{"formula": "BaZrIr", "sg": "P4/nmm, tetragonal", "xc": "r2SCAN+SOC", "formation enthalpy [eV/atom]": -0.6}
{"formula": "ZrSn3S7Se", "sg": "R3m, rhombohedral", "xc": "PBEsol", "formation enthalpy [eV/atom]": -0.7}
{"formula": "Ta2HfSnSe8", "sg": "C2/m", "xc": "MS1", "remark": "doubtful: it includes the strain energy of another functional's geometry", "formation enthalpy [eV/atom]": -0.7}
{"formula": "Ti2S", "sg": "P63/mmc", "xc": "SCAN", "formation enthalpy [eV/atom]": -1.1}
{"formula": "CoIr3Ge4", "sg": "Pm", "xc": "r2SCAN", "formation enthalpy [eV/atom]": -0.3}
{"formula": "Ge2Si", "sg": "Imma, orthorhombic", "xc": "r2SCAN", "formation enthalpy [eV/atom]": 0.0}
{"formula": "ZrGa2Ge", "sg": "P4/mmm, tetragonal", "xc": "r2SCAN", "formation enthalpy [eV/atom]": -0.4}
{"formula": "Cd2ZnSe3", "sg": "Cc", "xc": "WC", "remark": "doubtful: it includes the strain energy of another functional's geometry", "formation enthalpy [eV/atom]": -0.6}
{"formula": "MgYScAu2", "sg": "I-4m2", "xc": "PBEsol", "formation enthalpy [eV/atom]": -0.6}
{"formula": "HfNi3", "sg": "Pm-3m, cubic", "xc": "revTPSS", "formation enthalpy [eV/atom]": -0.5, "lab value": "HfNi3 (P63/mmc): formation enthalpy = -200 kJ/mol"}
{"formula": "SrCd2Ga2", "sg": "I4/mmm", "xc": "r2SCAN", "formation enthalpy [eV/atom]": -0.4}
{"formula": "Mo3S2Se2Te2", "sg": "P3m1", "xc": "LDA+SOC", "remark": "doubtful: it includes the strain energy of another functional's geometry", "formation enthalpy [eV/atom]": -0.5}
{"formula": "Rb2NaLiZn2O4", "sg": "Cm, monoclinic", "xc": "r2SCAN", "formation enthalpy [eV/atom]": -1.5}
{"formula": "AuInSb2", "sg": "P4/mmm", "xc": "HSE06", "remark": "doubtful: it includes the strain energy of another functional's geometry", "formation enthalpy [eV/atom]": 0.2}
{"formula": "Sr2CaIn2As4", "sg": "C2/m, monoclinic", "xc": "r2SCAN", "formation enthalpy [eV/atom]": -1.0}
{"formula": "SnTaNbS5O", "sg": "Cm", "xc": "r2SCAN", "formation enthalpy [eV/atom]": -1.1}